Simulation summary

At the DFT-HSE06 level, NbRh₂Zn (space group Fm-3m, no. 225) shows a density of electronic states g(E) within roughly 0.2 eV on either side of the Fermi level of 0.506 states/eV per atom.
According to vdW-DF3-opt1, Au₅NiSb (space group P4/mmm, no. 123) has a density of electronic states g(E) within roughly 0.2 eV on either side of the Fermi level of 0.530 states/eV per atom.
At the DFT-r2SCAN level, HfPdNiGa (space group F-43m, no. 216) (lattice parameters set to TiPdNiGa values) shows a density of electronic states g(E) within roughly 0.2 eV on either side of the Fermi level of 0.571 states/eV per atom, an avg. Fermi velocity vF of 4.119 10⁵ m/s and a largest local magnetic moment (spin contribution) of 0.000 Bohr magnetons.
At the DFT-r2SCAN level, Mn₃FePt₄ (space group P4/mmm, no. 123) (remark: not the ground state) shows a density of electronic states g(E) within roughly 0.2 eV on either side of the Fermi level of 0.371 states/eV per atom, a spin polarization P close to the Fermi level of -39.52 %, a largest local magnetic moment (spin contribution) of 4.159 Bohr magnetons and an orbital part of the moment on the most strongly magnetic element of 0.021 Bohr magnetons.
According to DFT-HSE06, VCrPt₆ (space group P4/mmm, no. 123) (+1.5% biaxial strain in (001), no Poisson relaxation) has a density of electronic states g(E) within roughly 0.2 eV on either side of the Fermi level of 0.494 states/eV per atom, a spin polarization P close to the Fermi level of 37.64 %, a largest local magnetic moment (spin contribution) of 3.577 Bohr magnetons, a strain energy of 9.034 meV/atom and an average in-plane stress (tensile positive) of 6.518 GPa.
According to AM05, Ta₈In (space group I4/mmm, no. 139) has a density of electronic states g(E) within roughly 0.2 eV on either side of the Fermi level of 0.985 states/eV per atom.
According to rVV10, USb (space group P6₃/mmc, no. 194) (starting from the wurtzite structure) has a density of electronic states g(E) within roughly 0.2 eV on either side of the Fermi level of 1.018 states/eV per atom, an avg. Fermi velocity vF of 1.148 10⁵ m/s, a spin polarization P close to the Fermi level of 85.47 %, a largest local magnetic moment (spin contribution) of 2.597 Bohr magnetons and a total energy with respect to the NaCl-type structure of 346.7 meV/atom. As measured, USb (phase not stated) has an ordered moment of 2.82 μB (for U, 4.2 K).
At the PBEsol+SOC level, La2Sc2In2O (space group I4/mmm) (remark: doubtful: the average over energy may be far from the value at the Fermi level itself, and can even change the other way) shows a density of electronic states g(E) within roughly 0.2 eV on either side of the Fermi level of 0.671 states/eV per atom.
At the MS0 level, Ni₂AuSn (space group Ama2, no. 40) (at 4 GPa) shows a density of electronic states g(E) within roughly 0.2 eV on either side of the Fermi level of 0.622 states/eV per atom.
At the DFT-HSE06 level, IrCo₂ (space group Fd-3m, no. 227) shows a density of electronic states g(E) within roughly 0.2 eV on either side of the Fermi level of 0.349 states/eV per atom, a spin polarization P close to the Fermi level of -37.25 % and a largest local magnetic moment (spin contribution) of 2.118 Bohr magnetons.
According to PBEsol+SOC, MgCo2Pb (space group P4/mmm) has a density of electronic states g(E) within roughly 0.2 eV on either side of the Fermi level of 0.626 states/eV per atom.
At the OFR2 level, NiCu₅ (space group R32, no. 155) shows a density of electronic states g(E) within roughly 0.2 eV on either side of the Fermi level of 0.429 states/eV per atom.
According to DFT-r2SCAN, Sr2PdGa3 (space group P-6m2) has a density of electronic states g(E) within roughly 0.2 eV on either side of the Fermi level of 0.638 states/eV per atom.
At the DFT-PBEsol level, Ti₄RuAlC₂ (space group P-6m2, no. 187) (lattice parameters set to Zr₄RuAlC₂ values) shows a density of electronic states g(E) within roughly 0.2 eV on either side of the Fermi level of 0.678 states/eV per atom.
According to r²SCAN-L, Nd₂CuO₄ (space group I4/mmm, no. 139) (at 1.5 GPa) has a density of electronic states g(E) within roughly 0.2 eV on either side of the Fermi level of 1.230 states/eV per atom, a spin polarization P close to the Fermi level of 93.41 % and a largest local magnetic moment (spin contribution) of 2.732 Bohr magnetons. Experiment gives Nd2CuO4 (I4/mmm) at ambient pressure an ordered moment of 1.3 μB (for Nd, 0.4 K, neutron diffraction).
According to GFN1-xTB (tight binding), NbMo₂S₃Se₃ (space group P3m1, no. 156) (remark: doubtful: it relaxed to a cell whose proportions differ from the given one's by over 8%) has a density of electronic states g(E) within roughly 0.2 eV on either side of the Fermi level of 0.511 states/eV per atom.